Simulation summary

PBEsol+D3(BJ) predicts that hexagonal Cs3ClBr2 in No. 187 has a volume of 42 Å³ per atom. vdW-DF-cx gives rhombohedral perovskite rubidium germanium iodide (biaxially strained by +1.5% in the (10-10) plane) a volume of 42 Å³ per atom. Experimentally, unstrained RbGeI3 (Pm-3m) has a volume of 43.07 Å³/atom (diffraction). r2SCAN meta-GGA gives hexagonal RhLi in No. 187 a volume of 13 Å³ per atom. MS2 gives ScHF2 in P4/mmm a volume of 16 Å³ per atom. DFT (PBEsol) gives CoPdNi2Ge4 in Pm (-1.5% uniaxial strain along [100]) a volume of 14 Å³ per atom. rigid-ion Morse (force field) predicts that rhombohedral zinc metastannate in No. 155 (at 2.5 GPa) has a volume of 11 Å³ per atom. DFT (PBEsol) gives rhombohedral GaIn2ScO6 in No. 146 (-1% axial strain in the [1-100] direction) a volume of 12 Å³ per atom. SevenNet-0 (machine-learned potential) gives orthorhombic ordered Ga0.125In0.875N in No. 25 a volume of 16 Å³ per atom. DFT (PBE) predicts that orthorhombic Ga2In2P3Sb in No. 35 has a volume of 26 Å³ per atom. DFT (PBEsol) predicts that tetragonal lead titanate has a volume of 13 Å³ per atom. As measured, it has a volume of 12.68 Å³/atom (298 K, diffraction). MACE-MPA-0+D3(BJ) (machine-learned potential) gives SiSn in Cm a volume of 26 Å³ per atom. Vashishta (force field) predicts that SiO2 in P6222 (-3.6% uniaxial strain along [1-100]) has a volume of 13 Å³ per atom. In the lab, unstrained SiO2 (P6222) shows a volume of 13.23 Å³/atom (diffraction). DFT-LDA predicts that tetragonal SnHgF6 in No. 123 has a volume of 19 Å³ per atom. DFT (PBE) predicts that monoclinic ZnCdPb6Se8 in No. 10 (biaxially strained by -3% in the (001) plane) has a volume of 27 Å³ per atom. DFT-LDA predicts that tetragonal HfBa3O5 in No. 140 (remark: doubtful) has a volume of 17 Å³ per atom. DFT-LDA predicts that orthorhombic YGe3 in No. 63 has a volume of 19 Å³ per atom. CHGNet 0.3.0 (machine-learned potential) gives LaIr5 in P6/mmm a volume of 18 Å³ per atom. Measurements on LaIr5 (P6/mmm) find a volume of 17.63 Å³/atom (diffraction). r²SCAN+rVV10 predicts that monoclinic lead tellurite in No. 11 (-1% axial strain in the [010] direction) has a volume of 17 Å³ per atom. In the lab, unstrained PbTeO3 (C2/c) shows a volume of 17.46 Å³/atom (295 K, diffraction). DFT (PBE) predicts that orthorhombic Ti2AlLiO6 in No. 25 (at 3 GPa) has a volume of 12 Å³ per atom. DFT (PBE) gives B2NP in R3m a volume of 9 Å³ per atom. EAM (force field) predicts that NiCu5 in C2/m has a volume of 12 Å³ per atom. SevenNet-l3i5 (machine-learned potential) predicts that Ruddlesden–Popper V2Sr3O7 in No. 139 has a volume of 13 Å³ per atom. DFT (PBEsol) gives cubic Cu4ScY3 in No. 229 a volume of 19 Å³ per atom. PET-OMAD-S+D3(BJ) (machine-learned potential) predicts that triclinic AlScGa2O6 in No. 1 (biaxially strained by +1.5% in the (100) plane) has a volume of 11 Å³ per atom. PBE+U gives tetragonal In8Mn4Gd in No. 139 a volume of 21 Å³ per atom. DFT (PBE) predicts that AgI in F-43m (+1.5% biaxial strain in the (001) plane) has a volume of 37 Å³ per atom. Measurements on unstrained AgI (F-43m) find a volume of 34.31 Å³/atom (diffraction). DFT (PBE) predicts that monoclinic ordered Ga0.75In0.25Sb in No. 8 has a volume of 32 Å³ per atom. DFT (PBE) predicts that MgCd2Se3 in P3m1 (P3m1 order with 33% unlike pairs) has a volume of 29 Å³ per atom. GFN1-xTB (tight binding) gives InGa2BAs4 in P3m1 a volume of 22 Å³ per atom. PET-MAD-S 1.6 (machine-learned potential) gives tetragonal ordered Sn0.2Si0.8C in No. 119 a volume of 11 Å³ per atom. DFT (PBE) predicts that orthorhombic Ga13Nb5 in No. 65 has a volume of 16 Å³ per atom. As measured, Ga13Nb5 (Cmmm) has a volume of 15.99 Å³/atom (diffraction). DFT (PBE) predicts that tetragonal CdMg2AsCl3 in No. 123 has a volume of 23 Å³ per atom.